When c-boron nitride is calculated with r²SCAN, the clamped-ion permittivity ε∞ computed with the r2SCAN functional is 4.45. In the lab, it shows an electronic permittivity of 4.5 (cubic, 300 K).
When rhombohedral Ca2PI (R-3m, #166) is calculated with r²SCAN, the clamped-ion permittivity ε∞ computed with the r2SCAN functional is 5.38.
We ran r²SCAN on orthorhombic Zn3K2SiAs4 (C222, #21) and found that its clamped-ion permittivity ε∞ computed with the r2SCAN functional is 8.23.
When Bi2Se2S (Pnma) is calculated with r²SCAN, the clamped-ion permittivity ε∞ computed with the r2SCAN functional is 14.20.
When defect chalcopyrite zinc indium telluride is calculated with r²SCAN, the clamped-ion permittivity ε∞ computed with the r2SCAN functional is 8.73.
We ran r²SCAN on orthorhombic InZn3CuS5 (C2221, #20) and found that its clamped-ion permittivity ε∞ computed with the r2SCAN functional is 6.27.
We ran r²SCAN on Ca2ZrO4 (Pbam) and found that its clamped-ion permittivity ε∞ computed with the r2SCAN functional is 3.84.
When ZnInAsTe (I212121) is calculated with r²SCAN, the clamped-ion permittivity ε∞ computed with the r2SCAN functional is 10.29.
We ran r²SCAN on inverse spinel Zn2SnO4 (Imma) and found that its clamped-ion permittivity ε∞ computed with the r2SCAN functional is 4.08. Experiment gives Zn2SnO4 (Fd-3m) an electronic permittivity of 4.06 (film, optical reflectance).
We ran r²SCAN on Cd4ZnTe5 (I-4) and found that its clamped-ion permittivity ε∞ computed with the r2SCAN functional is 7.58.
When rhombohedral Y6TeO12 (R-3, #148) is calculated with r²SCAN, the clamped-ion permittivity ε∞ computed with the r2SCAN functional is 3.86.
We ran r²SCAN on HgBeSe2 (I-42d) and found that its clamped-ion permittivity ε∞ computed with the r2SCAN functional is 7.88.